{"compound": "Au2InBi intermetallic", "space_group": "P4/mmm", "system": "[100] axis strained uniaxially by -0.75%", "method": "hybrid DFT (HSE06)", "remark": "doubtful: the k-mesh, or the interpolation on it, may be too coarse", "volume [Å³ per atom]": 25}
{"compound": "Ag3AsO4", "space_group": "P-43n", "method": "DFT (PBEsol)", "volume [Å³ per atom]": 14, "measured": "volume = 14.31 Å³/atom (diffraction)"}
{"compound": "InB3NP3", "space_group": "Pm", "system": "pressure: 6 GPa", "method": "PET-OMat-S (machine-learned potential)", "volume [Å³ per atom]": 13}
{"compound": "Ag5Al6 intermetallic", "space_group": "Immm", "system": "pressure: 3 GPa", "method": "DFT (PBEsol)", "volume [Å³ per atom]": 16}
{"compound": "TaTi2SiC4", "space_group": "P3m1", "system": "-4.5% equibiaxial strain in (10-10)", "method": "vdW-DF3-opt2", "volume [Å³ per atom]": 12}
{"compound": "hafnium vanadium carbide HfV2C2", "space_group": "Immm", "method": "DFT (r2SCAN)", "volume [Å³ per atom]": 12}
{"compound": "In3Al4P4As3", "space_group": "R3m", "system": "at 3 GPa", "method": "DFT (r2SCAN)", "volume [Å³ per atom]": 23}
{"compound": "Na2Ba2UO2S4", "space_group": "P-1", "method": "DFT (PBEsol)", "volume [Å³ per atom]": 23, "measured": "volume = 22.92 Å³/atom (100 K, diffraction)"}
{"compound": "zirconium tungsten tantalum carbide ZrW2TaC4", "space_group": "C2/m", "method": "DFT (r2SCAN)", "volume [Å³ per atom]": 11}
{"compound": "cesium silver gold selenide Cs2AgAuSe2", "space_group": "P-6m2", "method": "DFT (r2SCAN)", "volume [Å³ per atom]": 32}
{"compound": "A15 Fe", "method": "DFT (r2SCAN)", "volume [Å³ per atom]": 12, "measured": "Fe (Im-3m): volume = 11.73 Å³/atom (diffraction)"}
{"compound": "Ti3Co2NiSi3", "space_group": "P3m1", "method": "DFT (r2SCAN)", "volume [Å³ per atom]": 14}